{"formula": "Ag3TaTe4", "sg": "P-43m", "xc": "HSE06", "calculated bandgap [eV]": 1.98}
{"formula": "CrAgSe₂", "sg": "P6₃mc", "experiment": "CrAgSe2 (ordered layered phase, R3m): band gap = 0.5 eV (single crystal, optical conductivity from reflectivity)", "xc": "HSE06", "calculated bandgap [eV]": 1.19}
{"formula": "BeCr₃", "sg": "Pm-3n", "xc": "PBE", "calculated bandgap [eV]": 0.00}
{"formula": "Pb3(CO3)2F2", "sg": "Cm", "xc": "HSE06", "calculated bandgap [eV]": 4.98}
{"formula": "Be2Cr3F13", "sg": "R-3m", "xc": "r²SCAN+U", "calculated bandgap [eV]": 3.23}
{"formula": "SnOs₂Pa₂", "sg": "P4/mbm", "xc": "r2SCAN", "calculated bandgap [eV]": 0.00}
{"formula": "NiRb₂Sb₂", "sg": "Cmcm", "xc": "r²SCAN+rVV10", "calculated bandgap [eV]": 0.36}
{"formula": "calcite-type AlBO₃", "sg": "R-3c", "xc": "DD-r²SCANH", "calculated bandgap [eV]": 10.12}
{"formula": "LaOBr", "sg": "R-3m", "experiment": "LaOBr (P4/nmm): optical gap = 5.35 eV (powder, diffuse reflectance edge)", "xc": "HSE06", "calculated bandgap [eV]": 4.87}
{"formula": "Co₂VCa₂Ge₅", "sg": "Ibam", "xc": "r2SCAN", "calculated bandgap [eV]": 0.00}
{"formula": "SrGe₃Br₅", "sg": "P-3m1", "xc": "HSE06", "calculated bandgap [eV]": 0.39}
{"formula": "Y₂AgKSe₄", "sg": "Imma", "xc": "r2SCAN", "calculated bandgap [eV]": 1.96}